Within r²SCAN-L, TiW2Mn (P4/nmm) is found to have a calculated energy gap of 0.00 eV.

Within DFT (r2SCAN), tetragonal CoGe₄Ni₆Pd (#99) (superlattice with 1/1 periodicity) is found to have a density of states within about 0.4 eV of the Fermi energy of 0.443 states/eV per atom.

Within DFT (PBEsol), C15 NbCo2 (Fd-3m) is found to have a mean atomic volume of 12.3 Å³/atom. Experimentally, it has a volume of 12.95 Å³/atom (diffraction).

tetragonal B₂MoRe (#119) (superlattice with 1/1 periodicity) was studied in DFT (r2SCAN), where its ΔHf equals -0.31 eV/atom.

orthorhombic Ag₆Cu₄ScZr (#25) (superlattice with 1/1 periodicity) was studied in DFT (PBEsol), where its ΔHf equals -0.07 eV/atom.

orthorhombic AgAsSe (#62) was studied in DFT (r2SCAN), where its ΔHf equals -0.09 eV/atom.

Within r²SCAN+rVV10, ZrWSe4 (R3m) (2 + 2 superlattice) is found to have a mean atomic volume of 22.8 Å³/atom.

TaWAs2 (Pmc21) (1 + 1 superlattice) was studied in DFT (PBEsol), where its ΔHf equals -0.29 eV/atom.